First-principles data

When the gas-phase reaction Al(OEt)3 + NH3 → Al(NH2)(OEt)2 + EtOH is calculated with ωB97M-V//PBE0-D3(BJ) (remark: not checked against measurements; the saddle lies below the separated products; the reactants first form a complex; the barrier from the reactants' complex may be much higher), the enthalpy of activation, ΔH‡, at T = 298 K for a single step, with separated reactants as the zero of enthalpy is -35.2 kJ mol⁻¹, the one-step Gibbs free energy barrier at 298 K and 1 bar relative to the separated reactants is 13 kJ mol⁻¹, the one-step Gibbs free energy barrier at 500 K and 1 bar relative to the separated reactants is 46 kJ mol⁻¹ and the one-step Gibbs free energy barrier at 700 K and 1 bar relative to the separated reactants is 78 kJ mol⁻¹. We ran B2GP-PLYP-D3(BJ)//ωB97X-D3(BJ) on the gas-phase dissociative ionization e⁻ + BMe2(OMe) → BMe2⁺ + OCH3 + 2 e⁻ (remark: not checked against measurements) and found that its thermodynamic threshold energy at 0 K is 11.80 eV. When the reaction O-H* + Ru(EtCp)(NC4H4) → O-Ru(NC4H4)* + EtCpH (Ru(EtCp)(NC4H4) = (ethylcyclopentadienyl)(pyrrolyl)ruthenium) on TiN(111), with a full layer of O in the places of the next N, and H on one O in three (0.93 nm² cell, gas at 10 Pa) is calculated with transition-state theory on rev-vdW-DF2//r2SCAN+rVV10 (remark: this method missed its lab check on sticking probabilities; the path was followed in a higher electronic state; with estimated vibrations), the log10(k/s⁻¹) from the adsorbed state at 250 °C is -9.7. When gaseous PH(NH2) (name: amidohydridophosphorus) is calculated with binary-encounter-Bethe (BEB) theory on Hartree-Fock orbitals with an ωB97M-V threshold (remark: not checked against measurements; a structure keeps a stray imaginary mode), the ⟨σ_ion v⟩ for Maxwellian electrons at kT_e = 2 eV is 5.1e-16 m³/s, the ⟨σ_ion v⟩ for Maxwellian electrons at kT_e = 3 eV is 2.8e-15 m³/s, the ⟨σ_ion v⟩ for Maxwellian electrons at kT_e = 5 eV is 1.3e-14 m³/s and the ⟨σ_ion v⟩ for Maxwellian electrons at kT_e = 10 eV is 5.7e-14 m³/s. We ran PBEsol on LuPt2Si2 (space group #139) (remark: the lattice has imaginary phonons at 295 K in one or more functionals) and found that its a-axis lattice constant is 4.0955 Å and its length of lattice vector c is 9.8115 Å. Experimentally, it has a = 4.095, c = 9.939 Å (diffraction). When Al on N's site in wurtzite AlN (space group P63mc) (charge 0, spin 1, about C3v symmetry, nucleus: Al with 3 N at 1.90 Å and 1 Al at 2.29 Å, 2.29 Å from the atom with the most spin) is calculated with HSE06, the ²⁷Al CQ is -0.16 MHz, the spin density integrated over the atom's Voronoi cell is -0.009 electrons, the s contribution to the site's PAW-sphere spin magnetisation is -0.004 electrons, the p-projected spin magnetization within the atom's PAW sphere is -0.009 electrons and the d-orbital spin population in the atom's PAW sphere is 0.001 electrons. When CuAl (space group #12) (0.2 at.% excess Cu, cell with β = 125°) is calculated with PBEsol + transition-state theory with r2SCAN vibrations (remark: the same calculation in r2SCAN missed its lab check on diffusion in compounds; leaves out a mechanism that could be faster; a lower path may exist), the activation energy for net-transport (not tracer) diffusion of Al along the b axis at 300 °C is 1.53 eV, the log₁₀(Db / cm² s⁻¹) for net Al transport at 100 °C (non-tracer) is -23.3, the log₁₀(Db / cm² s⁻¹) for net Al transport at 300 °C (non-tracer) is -16.1 and the log₁₀(Db / cm² s⁻¹) for net Al transport at 400 °C (non-tracer) is -14.1. We ran HSE06 on r2SCAN geometries on an O atom (bonded to 1 In and 2 Ga; 2.84 Å from the defect) at interstitial H (charge -1; as a hydroxyl; nearest metals Ga at 2.4 Å, In at 2.7 Å, In at 2.7 Å, In at 2.8 Å and In at 2.8 Å) in amorphous In-Ga-Zn oxide (In:Ga:Zn = 2:1:1) (remark: such values missed their lab check; a learned potential made the glass; metals trap two of the electrons, and in HSE06 such forms are almost never as stable as charge +1) and found that its C_Q(¹⁷O) is 3.62 MHz.